tetragonal InGaAl2N4 (P-42m, no. 111) ((001) biaxial strain, ε = +1%) was studied in PBEsol+D3(BJ), where its volume per atom equals 11.8 Å3/atom.

D022 TaNi3 (I4/mmm, no. 139) ((001) biaxial strain, ε = -3.6%) was studied in LDA, where its volume per atom equals 11.1 Å3/atom. When unstrained TaNi3 (I4/mmm) is measured, the volume is 12.26 Å³/atom (diffraction).